Simulation summary

According to r2SCAN+rVV10, Cs2TlIrCl6 in Fm-3m has an average volume per atom of 29.8 Å³ per atom.
According to r2SCAN, Sr2MgAg2 in C2/m has an average volume per atom of 29.9 Å³ per atom.
At the r2SCAN level, Y2Pt4GaGe3 in P-4m2 shows an average volume per atom of 18.4 Å³ per atom.
At the r2SCAN level, Nd2NCl2F in Ibam shows an average volume per atom of 19.3 Å³ per atom.
At the r2SCAN level, SrSeO3 in P21/m shows an average volume per atom of 15.3 Å³ per atom. Measurements on it find a volume of 15.29 Å³/atom (295 K, diffraction).
At the r2SCAN level, Ir2Te3 in R-3c shows an average volume per atom of 23.3 Å³ per atom.
At the r2SCAN level, ordered Nb3In0.75Ga0.25 in Pmmm shows an average volume per atom of 18.3 Å³ per atom.
At the r2SCAN level, Ca2NiIrN2 in P42/mnm shows an average volume per atom of 15.6 Å³ per atom.
At the r2SCAN level, CaHfO3 in P4mm shows an average volume per atom of 13.8 Å³ per atom.
According to r2SCAN+rVV10, C16H36Ag2N4O5 in C2 has an average volume per atom of 8.5 Å³ per atom.
At the r2SCAN level, Pd2Al13 in P-1 shows an average volume per atom of 15.5 Å³ per atom.
At the r2SCAN level, K5IO6 in C2/m shows an average volume per atom of 17.2 Å³ per atom.
According to r2SCAN, KAlGe2O6 in C2/c has an average volume per atom of 14.6 Å³ per atom.
According to r2SCAN, ordered Hf0.5Ti0.5Nb7 in Cmmm has an average volume per atom of 18.2 Å³ per atom.
According to r2SCAN+U, Mn5(SO3)2(SO4)(OH)4·2H2O in P21/m has an average volume per atom of 10.8 Å³ per atom. In experiments on it, the volume is 10.86 Å³/atom (293 K, diffraction).
At the r2SCAN level, Pd9Ge2Bi in P4/mmm shows an average volume per atom of 15.6 Å³ per atom.
At the r2SCAN+rVV10 level, C11H13N5O5 in P1 shows an average volume per atom of 8.3 Å³ per atom.
According to r2SCAN, SrMg6Zn3 in P21/m has an average volume per atom of 22.2 Å³ per atom.
According to r2SCAN, Pd7BiSb2 in I4/mmm has an average volume per atom of 18.5 Å³ per atom.
At the r2SCAN level, ordered Fe3Ga0.2Al0.8 in P4/mmm shows an average volume per atom of 12.1 Å³ per atom.
At the r2SCAN level, Y2PdIn in P4/mmm shows an average volume per atom of 24.0 Å³ per atom.
According to r2SCAN, Ra3SrSn2O6 in P-3m1 has an average volume per atom of 21.1 Å³ per atom.
According to r2SCAN, La2Rh6P in Fm-3m has an average volume per atom of 17.2 Å³ per atom.
At the r2SCAN level, Y2PuN3 in C2/m shows an average volume per atom of 14.8 Å³ per atom.